PBEsol run on rock-salt YSb (Fm-3m), (001) surface, 12.2 Å film finished: calculated electronic band gap = 0.00 eV
LDA run on MnFe (P4/mmm), (110) surface, 8.6 Å film (remark: doubtful) finished: calculated electronic band gap = 0.00 eV
HSE06@PBE run on ordered CdSe0.1S0.1Te0.8 (Pm) finished: calculated electronic band gap = 0.98 eV
HSE06 run on HfS3 (P2_1/m) finished: calculated electronic band gap = 1.91 eV; vs expt.: band gap 2.45 eV (monoclinic P2_1/m, single crystal, UV-VIS absorption)
HSE06 run on Cu2O (Pn-3m), (111) surface, 7.5 Å film finished: calculated electronic band gap = 1.90 eV; vs expt.: bulk Cu2O (Pn-3m): band gap 2.0 eV (bulk)
HSE06@PBE run on ZnPS3 (C2/m), 2D sheet, 3-layer-thick film finished: calculated electronic band gap = 3.22 eV; vs expt.: bulk ZnPS3 (C2/m): band gap 3.5 eV
PBEsol+D3 run on AlGaO3 (11-20) (R3c), slab thickness = 9.9 Å finished: calculated electronic band gap = 2.07 eV; vs expt.: AlGaO3 (alloy, R-3c): band gap 6.45 eV (film, XPS energy-loss onset)
HSE06@PBE run on ordered CdSe0.5Te0.5 (11-20) (R3m), slab thickness = 4.5 Å finished: calculated electronic band gap = 2.65 eV
PBE run on Ge2N2O (110) (Imm2), slab thickness = 8.8 Å finished: calculated electronic band gap = 1.70 eV
PW91 run on HfVO4 (Pc) finished: calculated electronic band gap = 0.00 eV
PBEsol run on ordered Na0.25Li0.75I (Pm-3m) finished: calculated electronic band gap = 4.04 eV
PBE run on Janus PtSSe (P3m1), 2D sheet, 2-layer-thick film finished: calculated electronic band gap = 0.37 eV
HSE06@PBE run on SnCdO3 (R32) finished: calculated electronic band gap = 1.84 eV; vs expt.: SnCdO3 (Pnma): band gap 3.0 eV (powder)
HSE06@PBE run on ordered Na0.5Li0.5Cl (P4/mmm) finished: calculated electronic band gap = 6.91 eV
r2SCAN+rVV10 run on Zr2Sc4VTe2 (Amm2) finished: calculated electronic band gap = 0.00 eV
LDA run on SnZrS4 (P2/m), 2D sheet, 1-layer slab (remark: doubtful: the gap is so narrow that the bands may be crossed or inverted) finished: calculated electronic band gap = 0.12 eV
PBE run on ordered Hf0.5Ti0.5Se2, 2D sheet finished: calculated electronic band gap = 0.00 eV
HSE06+D3(BJ) run on Na6SbBi (11-20) (P-6m2), slab thickness = 13.6 Å finished: calculated electronic band gap = 0.45 eV
PBEsol run on Bi2ZnO6 (Pmn2_1) (remark: doubtful: the gap is so narrow that the bands may be crossed or inverted) finished: calculated electronic band gap = 0.07 eV; vs expt.: Bi2ZnO6 (P42/mnm): optical gap 1.7 eV (diffuse reflectance)
PBE run on Li2AsPSe4 (P1) finished: calculated electronic band gap = 0.65 eV
PBEsol run on NiCoRu2 (110) (Pmmm), slab thickness = 4.2 Å finished: calculated electronic band gap = 0.00 eV
PBE run on L12 FeNi3 finished: calculated electronic band gap = 0.00 eV
PBE run on Mo4Nb3 (001) (C2/m), slab thickness = 14.2 Å finished: calculated electronic band gap = 0.00 eV
LDA run on Ir2P (Fm-3m), (111) surface, 6.5 Å film finished: calculated electronic band gap = 0.00 eV